crystal & space group & system & method & result & experimental value \\
\hline
PtSnZrSe6 & R3 & -1.6% biaxial strain in the (0001) plane & rev-vdW-DF2 & volume 24 Å³ per atom & - \\
wurtzite aluminium antimonide & P63mc & - & DFT-PBEsol & volume 29 Å³ per atom & AlSb (F-43m): volume 28.86 Å³/atom (diffraction) \\
AgCrSe2 & R3m & spins ferromagnetic & DFT-PBEsol & largest spin moment on one atom 2.925 μB & AgCrSe2 (R3m): ordered moment 2.53 μB (for Cr, at 1.5 K, by neutron diffraction, on a powder) \\
ZnMg2O3 & P-3m1 & +3% biaxial strain in the (0001) plane, other dimensions held & DFT (LDA) & calculated band gap 3.0 eV & - \\
MoPt2-type Ni2V & - & at 4.5 GPa & DFT-PBEsol & density of states within about 0.2 eV of the Fermi level 0.871 states/eV per atom; mean Fermi velocity 3.416 10⁵ m/s & - \\
In2NSb & Cm & -3.6% uniaxial strain along [100], other dimensions held & DFT (LDA) & density of states within about 0.2 eV of the Fermi level 0.167 states/eV per atom & - \\
CdI2-type palladium ditelluride & - & at 3 GPa & DFT-PBEsol & volume 23 Å³ per atom & PdTe2 (P-3m1) at ambient pressure: volume 23.90 Å³/atom (113 K, diffraction) \\
Bi2Se2Te & I-4m2 & - & SevenNet-0 (machine-learned potential) & volume 37 Å³ per atom & Bi2Se2Te (R-3m): volume 29.43 Å³/atom (diffraction) \\